Computed values

Q: What does r2SCAN+D3(BJ) give for MoRe2S5Te (#8)?
A: The computed bandgap is 0.00 eV.

Task: estimate the DFT-HSE06 result for Al2BP3 (#119) (shear strain of +2.25% between the [110] and [001] directions).
Answer: computed bandgap 1.67 eV

Task: estimate the vdW-DF3-opt2 result for ZnPtMg2Sr (#107).
Answer: computed bandgap 0.00 eV

Q: What does PBEsol+DMFT give for Ga3InCo2Fe (#12)?
A: The computed bandgap is 0.00 eV.

Q: What does DFT-HSE06 give for NaLaIn2Cl6 (R3)?
A: The computed bandgap is 4.70 eV.

Q: What does DFT-HSE06 give for TlLaSSe (#187)?
A: The computed bandgap is 2.34 eV.

Q: What does DFT-PBEsol give for TaV2MoO6 (R3) (at 7.5 GPa) (remark: doubtful: it relaxed to a cell whose proportions differ from the given one's by over 8%)?
A: The computed bandgap is 0.00 eV.

Q: What does DFT-HSE06 give for MgSiP2 (#8)?
A: The computed bandgap is 0.97 eV.
Measurements on MgSiP2 (chalcopyrite, I-42d) find a band gap of 2.34 eV (UV-vis-NIR transmittance).

Q: What does DFT-HSE06 give for Na2SbO3F (#107)?
A: The computed bandgap is 3.28 eV.

Task: estimate the r2SCAN-L result for Cu2AgC3N3S3 (Cm).
Answer: computed bandgap 2.22 eV

Q: What does DFT-HSE06 give for Al2Ag2S3Se (#5)?
A: The computed bandgap is 2.94 eV.

Q: What does DFT-PBEsol give for W2Ca3N6 (#139) (ε_biax = -3.6% in the (001) plane, all other strains zero)?
A: The computed bandgap is 0.00 eV.